Formula; Space group; Functional; Remark; Magnetic moment [Bohr magnetons per atom]; lab value
InU₂Se₆; Immm, No. 71; DFT (r2SCAN); the magnetic order is undecided; 0.0; -
Li₇Sb₂; P-3m1, No. 164; DFT (PBE); -; 0.0; -
potassium hexafluorocobaltate(III) (K₃CoF₆); P2₁/c, No. 14; DFT (r2SCAN); -; 0.0; -
Ba₃SnSiS₇; P6₃, No. 173; DFT (r2SCAN); -; 0.0; -
Na₂NiF₄; Cm, No. 8; r2SCAN+rVV10; the magnetic order is undecided; 0.3; -
Ba(OH)Cl·2H₂O; P4/nmm, No. 129; DFT (r2SCAN); -; 0.0; -
Co5Pt13Sn2; P4/mmm; DFT (PBE); -; 0.3; -
Y₂Pt₃Si; P2₁/m, No. 11; DFT (r2SCAN); -; 0.0; -
lead hexafluorozirconate (PbZrF₆); Cmcm, No. 63; DFT (PBE); -; 0.0; -
ordered Ba₀.₅Sr₀.₅Ru₂As₂; P4/mmm, No. 123; DFT (r2SCAN); -; 0.0; -
ScFe₂Ge₂; Pbcm, No. 57; DFT (r2SCAN); -; 0.0; -
1T-cobalt disulfide; -; r2SCAN+rVV10; -; 0.0; CoS2 (cubic pyrite, Pa-3): saturation moment per atom = 0.3167 μB (single crystal, 2 K, SQUID magnetometry)